Calculated properties

DFT (r2SCAN) run on tetragonal NiPd5 (space group No. 129) finished: volume = 14.3 Å³ per atom
DFT (r2SCAN) run on orthorhombic Ti3WN6 (space group No. 43) finished: volume = 11.2 Å³ per atom
r2SCAN+D4 run on trigonal Hf2TiS6 (space group No. 164) finished: volume = 21.7 Å³ per atom
r2SCAN+rVV10 run on tetragonal AcCdAsSe (space group No. 119) finished: volume = 28.5 Å³ per atom
r2SCAN+rVV10 run on trigonal PbSnTa2S4 (space group No. 156) finished: volume = 21.3 Å³ per atom
r2SCAN+U run on triclinic La12Mo11O36 (space group No. 1) finished: volume = 13.3 Å³ per atom
r2SCAN+rVV10 run on cubic TiO2 (space group No. 221) finished: volume = 13.5 Å³ per atom [measured: TiO2 (P42/mnm): volume 10.38 Å³/atom (diffraction)]
DFT (r2SCAN) run on Ag2MgO4 (space group I41/a) finished: volume = 11.4 Å³ per atom
DFT (r2SCAN) run on NaHoTi2O6 (space group P21/m) finished: volume = 10.9 Å³ per atom
DFT (r2SCAN) run on cubic Ca2Si finished: volume = 30.5 Å³ per atom
DFT (r2SCAN) run on tetragonal CsPdCu4AuP2 (space group No. 123) finished: volume = 19.1 Å³ per atom
DFT (r2SCAN) run on Ta2Te2O11 (space group Imm2) finished: volume = 18.5 Å³ per atom
DFT (r2SCAN) run on rhombohedral NaLuPt6Ag2B2 (space group No. 160) finished: volume = 16.1 Å³ per atom
r2SCAN+rVV10 run on orthorhombic TlAgSe2 (space group No. 33) finished: volume = 28.7 Å³ per atom [measured: TlAgSe2 (P-31m): volume 28.01 Å³/atom (diffraction)]
DFT (r2SCAN) run on tetragonal MgCrPt4 (space group No. 123) finished: volume = 15.1 Å³ per atom
DFT (PBEsol) run on monoclinic Sr7Sn10As12 (space group No. 10) finished: volume = 27.6 Å³ per atom